La2Rh (Pnma) by r2SCAN meta-GGA -> electron-phonon resistivity at 300 K 107.8 μΩ-cm
Pb2MgO5 (Cmcm) by r2SCAN meta-GGA -> splitting between the lowest and next conduction bands at the conduction band minimum 2.10 eV, smallest separation ΔE_min to the next band for near-edge hole states 0.03 eV, smallest principal effective mass of holes 0.75 m₀, largest principal effective mass of holes 11.25 m₀, splitting between the spin-up and spin-down valence band maxima 0.00 eV, energy separation between the highest and second-highest valence bands at the VBM k-point 0.13 eV
Tb2MgNi2 (210) surface (P4/mbm), NSP calculation by r²SCAN+rVV10 -> work function 3.14 eV
CuInW2O8 (C2/c) by r2SCAN meta-GGA -> magnetic moment 0.00 μB per atom
Pb2OF2 (P42/nmc), gap: HSE06 by the Bethe-Salpeter equation (on r²SCAN's bands) -> Bethe-Salpeter binding energy Eb of the first singlet exciton 0.444 eV, energy of the first bright exciton relative to the lowest singlet exciton 0.000 meV, splitting between the lowest singlet and the first non-dark singlet 0.000 meV, first bright exciton's total oscillator strength 2.41 per nm³, first bright exciton's oscillator strength in its most strongly absorbed polarisation 3.6 per nm³, singlet–triplet exchange splitting of the lowest exciton 206.5 meV
kagome-staircase nickel orthovanadate by r²SCAN+U (remark: the magnetic order is undecided) -> max. atomic moment 1.68 Bohr magnetons, μ0M 0.17 T, E(lowest non-FM order) − E(FM) 0.0 meV per magnetic atom [expt.: ordered moment = 2.4 μB (single crystal, for Ni, 0.1 K, single-crystal neutron diffraction)]
Na2Er2B2TeO10 (P21/c) by r2SCAN meta-GGA -> crystal density 5.71 g/cm^3, formation energy ΔEcp relative to the most competing phases -19 meV/atom
GaAl2P3 (Cc) by Boltzmann equation in the hybrid HSE06 -> ratio of κL along the most conductive direction to that along the least conductive at 300 K (Boltzmann transport, HSE06) 1.18, lowest principal lattice thermal conductivity (LTC) at 300 K from an HSE06 phonon BTE calculation 36.27 W/(m K), mode-averaged phonon linewidth normalized by frequency at 300 K with the HSE06 hybrid functional 0.4 %, HSE06-BTE ⟨κl⟩ at 300 K 39.91 W/(m K)
Sc3MgRh4 (Im-3m), spin-orbit: if heavy by phonons alone in r²SCAN, at 300 K -> ρph(300 K) 4.99 μΩ-cm, electronic mean free path ℓ at T = 300 K 31.7 nm
BeGeN2 (Pna21), (120) surface by r2SCAN meta-GGA -> VBM depth below vacuum 5.49 eV
As2S5 (arsenic(V) sulfide) (Fdd2) by r2SCAN meta-GGA -> electronic contribution to the dielectric constant from r2SCAN 4.73
Ca2Ge7O16 (P-4b2) by r²SCANh (remark: without LO-TO splitting) -> ω_max(Γ) 893 cm^-1